Simulation summary

r²SCAN+SOC run on WRu2Ir (space group Cmcm) finished: V/N = 14.2 Å³ per atom
DFT-PBEsol run on monoclinic Al2 Ga3 N2 Sb3 (space group Cm, #8) finished: V/N = 19.9 Å³ per atom
DFT-PBEsol run on YCu4As2 (space group P42/mnm) finished: V/N = 15.0 Å³ per atom
DFT-r2SCAN run on Hf2Nb2TaTi3C8 (space group P1) finished: V/N = 11.1 Å³ per atom
DFT-HSE06 run on Sr2InAu3Sn4 (space group P-4m2) finished: V/N = 25.8 Å³ per atom
PET-OMAD-S (machine-learned potential) run on cubic In2 N1 Zr6 (space group Fm-3m, #225) finished: V/N = 19.5 Å³ per atom
DFT-PBEsol run on orthorhombic Ge3 Pd2 Si1 Ti4 (space group Amm2, #38) finished: V/N = 15.2 Å³ per atom
SevenNet-0+D3(BJ) (machine-learned potential) run on monoclinic As2 O1 S2 (space group C2/m, #12) finished: V/N = 19.1 Å³ per atom
MACE-MPA-0 (machine-learned potential) run on monoclinic Ni6 Pt1 Zn2 (space group C2/m, #12) finished: V/N = 12.0 Å³ per atom
DFT-r2SCAN run on rhombohedral Hf1 S8 Ti3 (space group R-3m, #166) finished: V/N = 20.5 Å³ per atom
DFT-r2SCAN run on ZrSi2 (space group Cmcm) finished: V/N = 16.8 Å³ per atom; vs experiment: volume 16.71 Å³/atom (diffraction)
DFT-PBEsol run on orthorhombic Al4 Ba1 Ga2 (space group Cmmm, #65) finished: V/N = 20.6 Å³ per atom
DFT-r2SCAN run on Ca4Ga2N (space group I41/amd) finished: V/N = 22.9 Å³ per atom
DFT-PBEsol run on hexagonal Co1 Re1 Si1 (space group P-62m, #189) finished: V/N = 12.0 Å³ per atom
Stillinger-Weber (force field) run on monoclinic Cd1 Hg2 Se3 Te1 Zn1 (space group Cm, #8) finished: V/N = 28.0 Å³ per atom
r²SCAN+D3(BJ) run on rhombohedral La1 Se5 Y4 (space group R-3m, #166) finished: V/N = 24.4 Å³ per atom
DFT-PBEsol run on hexagonal Cu1 Hf3 Te2 Ti3 (space group P-62m, #189) finished: V/N = 18.9 Å³ per atom
DFT-PBEsol run on orthorhombic In3 Ir1 (space group Cmcm, #63) finished: V/N = 20.5 Å³ per atom
DFT-r2SCAN run on hexagonal Ta5 Ti1 (space group P-6m2, #187) finished: V/N = 18.2 Å³ per atom
DFT-PBEsol run on orthorhombic La2 Ni1 Y1 (space group Pnma, #62) finished: V/N = 27.3 Å³ per atom
DFT-PBEsol run on orthorhombic Ag3 La2 Ni1 (space group Pmm2, #25) finished: V/N = 22.4 Å³ per atom
DFT-r2SCAN run on orthorhombic Rh3 Sb4 Sr2 (space group Fmmm, #69) finished: V/N = 24.0 Å³ per atom
MACE-MPA-0 (machine-learned potential) run on CaNd2Ni4Ga2 (space group C2/m) finished: V/N = 19.2 Å³ per atom
PET-OMAD-S (machine-learned potential) run on Ga2In4AsSb5 (space group Pmm2) finished: V/N = 31.4 Å³ per atom
PET-OMat-S (machine-learned potential) run on monoclinic Cu2 Hf1 Rb2 Te4 (space group C2/m, #12) finished: V/N = 30.3 Å³ per atom
PET-OMat-S (machine-learned potential) run on orthorhombic Ca1 Ga2 Sr1 (space group Amm2, #38) finished: V/N = 28.8 Å³ per atom
DFT-PBEsol run on rhombohedral Ba1 O8 Tl2 W2 (space group R-3m, #166) finished: V/N = 17.8 Å³ per atom
DFT-PBEsol run on triclinic Al2 Cu2 Te6 Zn1 (space group P1, #1) finished: V/N = 27.7 Å³ per atom
rVV10 run on monoclinic Bi1 Cl2 Sb1 Se2 (space group Pm, #6) finished: V/N = 29.7 Å³ per atom
DFT-PBEsol run on monoclinic Al2 Ga2 In1 N6 Y1 (space group C2, #5) finished: V/N = 12.6 Å³ per atom
MACE-MPA-0 (machine-learned potential) run on orthorhombic yttrium scandate (space group Pmn2_1, #31) finished: V/N = 12.0 Å³ per atom
DFT-HSE06 run on orthorhombic Ba2 Bi2 Cd1 (space group Cmc2_1, #36) finished: V/N = 40.2 Å³ per atom